Calculated properties

Within PBE, a neutral Se vacancy (site 3 of 3) in a sheet of As4S3Se3 (30-atom cell) (remark: doubtful) is found to have an electron affinity of 4.22 eV.
Within PBE, the (001) tetragonal ordered Hf0.5Zr0.5N surface (I4_1/amd, #141) (9.1 Å thick) is found to have a surface energy of 1.48 J/m^2.
Within PBE, the P_As defect (next to 6 Zr) in hexagonal ordered Hf0.5Zr0.5As (P-6m2, #187) (1 of 16 replaced) is found to have a substitution energy of -0.26 eV.
Within r²SCAN, the F_O defect (4-fold site) in monoclinic NaCu7O4 (C2/m, #12) (1 of 8 replaced) is found to have a max. atomic spin moment ms of 0.115 μ_B.
cubic ordered AlAs0.25P0.75 (P-43m, #215) was studied in LDA (remark: doubtful: it includes the strain energy of another functional's geometry), where its ΔEf equals -0.56 eV atom⁻¹.
Within PET-MAD-S 1.6+D3(BJ) (machine-learned potential), trigonal InAl3Ga2As6 (P3m1, #156) is found to have a volume per atom of 23.4 A^3/atom.
Within PBE, the (010) surface of InSb3Se2Te4 (Cm) (4.2 Å film) is found to have a mean nearest-neighbour distance of 2.685 Å, a height difference between the highest and lowest nuclei in the film of 6.706 Å and a minimum atomic pair distance r_min of 2.569 Å.
Within PBEsol, the (110) cubic ZnS surface (5.7 Å thick) is found to have an electron affinity of 3.69 eV. When it is measured, the electron affinity is 3.8 eV ((110) face, photoemission ionisation energy minus band gap).
the (010) orthorhombic Cd2SnO4 surface (10.0 Å thick) was studied in PBEsol, where its mean nearest-neighbour distance equals 2.095 Å, its height difference between the highest and lowest nuclei in the film equals 8.591 Å and its minimum atomic pair distance r_min equals 2.034 Å.
tetragonal RuFe2Ni (P4/mmm, #123) was studied in AM05, where its near-Fermi-level density of states (DOS, window half-width ≈ 0.2 eV) equals 1.752 states/eV per atom, its average electron speed at the Fermi level equals 1.779 10⁵ m/s, its DOS spin polarization near EF equals -24.08 % and its max. atomic spin moment ms equals 2.751 μ_B.
the (100) monoclinic AlNO4 surface (P2_1, #4) (11.6 Å thick) was studied in PBE0@PBE, where its electron affinity equals 3.85 eV.
Within HSE06@PBE, a sheet of 4H-CdI2 (P63mc) (1 layer) is found to have a computed direct gap Eg,dir of 3.561 eV. As measured, CdI2 (P63mc) has a smallest direct gap of 3.8 eV (at an unstated temperature, by optical reflectivity, on a single crystal).
Within LAK, the As_Si defect in trigonal C3Si (P3m1, #156) (1 of 9 replaced) is found to have a computed widest gap in the density of states around EF of 1.828 eV and a computed E_LUMO − E_HOMO of 0.000 eV.
The Zn_Au defect in tetragonal AuCu2AsS4 (P-42m, #111) (1 of 4 replaced) was studied in PBE, where its a equals 5.466 Å, its length of lattice vector c equals 5.377 Å, its avg. dopant–NN distance (4 neighbors) equals 2.342 Å and its lattice volume change on a per-atom basis equals -0.504 %.
orthorhombic Ti2CuAl (Pmmm, #47) was studied in r²SCAN, where its volume per atom equals 15.0 A^3/atom.
Within r²SCAN, the Al_Cd defect in trigonal CdHgZnTe3 (P3m1, #156) (1 of 4 replaced) is found to have an a of 4.523 Å, a length of lattice vector c of 11.16 Å, an avg. dopant–NN distance (4 neighbors) of 2.663 Å and a lattice volume change on a per-atom basis of -0.282 %.